DFT results

Formula & Symmetry & Theory & Remark & Result & experimental value \\
\hline
NbLaNaKO₅ & #129 & r²SCAN & - & ρ 4.47 g/cm3; energy above the lowest-energy combination of other phases -23 meV per atom; cohesive energy per atom 5.87 eV/atom & - \\
GaDy₃S₆ & #36 & HSE06 & 4f levels left out & calculated minimum direct band gap 3.04 eV; calculated E_g (with SOC) 2.98 eV & band gap = 2.8 eV (powder, optical absorption edge) \\
Sr2CaAs2 & Ibam & r²SCAN+rVV10 & - & net magnetization 0.00 Bohr magnetons per atom & - \\
HfRbSe₂ & #164 & r²SCAN+rVV10 & - & net magnetization 0.00 Bohr magnetons per atom & - \\
Ca3Mg5Si8O24 & P1 & HSE06 & - & average volume per atom 11.0 Å³ per atom & - \\
GeS₂ & #227 & r²SCAN & - & bulk elastic modulus 60 GPa & GeS2 (amorphous): bulk modulus = 13.5 GPa \\
SmMoO4F & P21/c & r²SCAN & - & lattice contribution to the thermal conductivity at 300 K, maximized over direction (Boltzmann equation, r2SCAN functional) 2.47 W/m·K & - \\
3C-RuBaO₃ & - & r²SCAN & - & TDDFT absorption depth at 30.4 nm 16.7 nm; TDDFT absorption depth at 58.4 nm 4.6 nm; reflectance at a wavelength of 30.4 nm from time-dependent density functional theory 1.94 %; reflectance at a wavelength of 58.4 nm from time-dependent density functional theory 17.4 % & - \\